First-principles data

crystal, space group, case, theory, remark, result, experiment
CaLa₂S₄, No. 122, "+2% biaxial strain in the (001) plane, other dimensions held", DFT (PBEsol), -, lowest optical phonon frequency at Γ (imaginary shown as negative) 77.37 cm⁻¹; average ε∞ 7.634; static refractive index n(0) averaged over directions 2.763; extraordinary minus ordinary refractive index 0.032, "unstrained CaLa2S4 (I-43d): refractive index 2.6 (single crystal, long-wavelength electronic limit n_inf, extrapolated)"
CsCl-type NiTi, -, -, DFT-LDA, -, volume 12.7 Å^3/atom, NiTi (P21/m): volume 13.68 Å³/atom (diffraction)
tetragonal BaTiO₃, No. 99, -, HSE06 hybrid DFT, -, calculated minimum direct energy gap 3.704 eV, "smallest direct gap 3.05 eV (298 K, optical absorption)"
SnGe₃Si₂N₈, No. 44, -, PET-OMat-S (machine-learned potential), -, lowest optical phonon frequency at Γ (imaginary shown as negative) 174.2 cm⁻¹, -
Rh₂AgCu₃, No. 6, -, MACE-MPA-0 (machine-learned potential), -, lowest optical phonon frequency at Γ (imaginary shown as negative) 70.42 cm⁻¹, -
CoPdGeSi, No. 31, -, MACE-MPA-0 (machine-learned potential), -, compression modulus 148 GPa, -
ordered Mg₀.₅Zn₀.₅O, No. 123, +1% uniaxial strain along [100], PET-OMAD-S (machine-learned potential), -, lowest optical phonon frequency at Γ (imaginary shown as negative) 188.4 cm⁻¹, -
Ti₂CoCu, No. 123, +1% biaxial strain in the (100) plane, DFT-LDA, -, DOS within ~0.2 eV of EF 1.298 states/eV per atom; ⟨vF⟩ 2.392 10⁵ m/s; maximum spin magnetic moment on a single atom 0.000 Bohr magnetons, -
SnSi5Ge6, Cm, +1% uniaxial strain along [010], DFT (PBEsol), doubtful: the gap is so narrow that the bands may be inverted, reciprocal of the direction-averaged inverse hole effective mass 0.118 m_0, -
Mg₃CdZn₂O₆, No. 8, +2% biaxial strain in the (001) plane, DFT (PBEsol), -, strain energy Es 4.175 meV per atom; mean in-plane stress σ∥ (positive = tensile) 2.729 GPa, -
NbMoS₃Se, No. 156, -, PBE+D3(BJ), -, unit cell dimension a 3.256 Å; unit-cell parameter c 12.07 Å; D_calc 5.455 g/cm³; mean distance to the closest neighbouring atom 2.453 Å; minimum first-shell distance around Mo 2.409 Å; d_max from Mo to its first coordination shell 2.532 Å, -
anti-CdCl2-type Cs₂O, No. 166, at 4 GPa, r2SCAN meta-GGA, -, volume 28.3 Å^3/atom, Cs2O (R-3m) at ambient pressure: volume 33.10 Å³/atom (diffraction)
rock-salt TiC, Fm-3m, -, DFT-LDA, -, volume 9.7 Å^3/atom, volume 10.13 Å³/atom (diffraction)
ordered K₀.₅Li₀.₅O, No. 194, -, DFT (PBEsol), without LO-TO splitting, highest optical phonon frequency at Γ 789 cm⁻¹, -
Hf₃NiSi₄, No. 6, -, DFT (PBEsol), -, minimum first-shell distance around Hf 2.598 Å; d_max from Hf to its first coordination shell 2.928 Å, -
W₃MoSe₄Te₄, No. 25, -, GLLB-SC, -, electron effective mass m* 0.61 m_0, -
Al2AsSb, R3m, -, MACE-MPA-0+D3(BJ) (machine-learned potential), -, compression modulus 70 GPa, -
rutile GeO2, P42/mnm, +2.25% shear strain between [100] and [001], DFT (PBEsol), without LO-TO splitting, highest optical phonon frequency at Γ 819 cm⁻¹, "unstrained GeO2 (rutile, P42/mnm): highest zone-centre phonon 870 cm⁻¹ (single crystal, nonpolarized backscattering Raman)"
NbMoGe2Si2, Pm, "+1.5% biaxial strain in the (001) plane, other dimensions held", DFT (PBE), -, DOS within ~0.4 eV of EF 0.360 states/eV per atom; strain energy Es 7.827 meV per atom; mean in-plane stress σ∥ (positive = tensile) 5.156 GPa, -
LaYAl₂O₆, No. 155, -, DFT (PBE), -, volume 10.8 Å^3/atom, -
AgGaOSe, R3m, -, revTPSS, doubtful, ⟨vF⟩ 4.410 10⁵ m/s, -
ScInGa₂Al₂N₆, No. 8, +1% biaxial strain in the (100) plane, DFT (PBEsol), -, strain energy Es 2.089 meV per atom; mean in-plane stress σ∥ (positive = tensile) 2.846 GPa, -
ordered AlAs₀.₇₅P₀.₂₅, No. 215, -, PET-OMAD-S (machine-learned potential), -, ΔEf -0.46 eV per atom, -
Sr₄Ir₃CrO₁₂, No. 2, -, PBE+U, -, maximum spin magnetic moment on a single atom 2.850 Bohr magnetons, -